beta1-Cu3Al in Fm-3m, -0.75% biaxial strain in the (110) plane by WC -> volume 12 Å³ per atom
C28H24N2O4S4 in P-1, at 2 GPa by SevenNet-l3i5+D3(BJ) (machine-learned potential) -> volume 9 Å³ per atom; vs experiment: C28H24N2O4S4 (P-1) at ambient pressure: volume = 10.78 Å³/atom (296 K, diffraction)
Rb2Ag2HfTe4 in C2/m by PET-OMat-S (machine-learned potential) -> volume 33 Å³ per atom
ScPd2Ga in Cmcm by DFT-PBEsol -> volume 16 Å³ per atom; vs experiment: ScPd2Ga (Fm-3m): volume = 15.97 Å³/atom (diffraction)
Li3PdGa2Al3 in P-62m by optB88-vdW -> volume 16 Å³ per atom
Y2Pt3PdAl2 in P3m1, -1% uniaxial deformation along [0001] by MACE-MPA-0 (machine-learned potential) -> volume 19 Å³ per atom
CaZrPI in R3m by DFT-PBEsol -> volume 24 Å³ per atom
C9H7N5 in P-1, at 1.5 GPa by r²SCAN+D3(BJ)-ATM -> volume 9 Å³ per atom; vs experiment: C9H7N5 (P-1) at ambient pressure: volume = 10.68 Å³/atom (293 K, diffraction)
CrPt12Sn3 in P4/mmm by DFT-PBEsol -> volume 16 Å³ per atom
Ni2Au in P-3m1 by PET-OMat-S (machine-learned potential) -> volume 13 Å³ per atom
Sr2PtAl in R3m by hybrid DFT (HSE06) -> volume 34 Å³ per atom
tetragonal bismuth titanate, at 7.5 GPa by DFT (r2SCAN) -> volume 12 Å³ per atom; vs experiment: Bi4Ti3O12 (Fmmm) at ambient pressure: volume = 12.97 Å³/atom (diffraction)